Q: What does GW (G0W0 from HSE06) give for a cadmium-on-silicon substitution in Mg₂SiO₄ in Fd-3m (Cd doping level: 25%) (remark: doubtful: the cells may differ in a second way, such as a distortion that only some of them made, so their differences needn't come from the stated change)?
A: The computed widest gap in the density of states around E_F is 2.868 eV and the computed energy gap between occupied and unoccupied states is 2.684 eV.
Experiment gives undoped Mg2SiO4 (Pnma) an optical gap of 8.4 eV (optical absorption and reflectivity).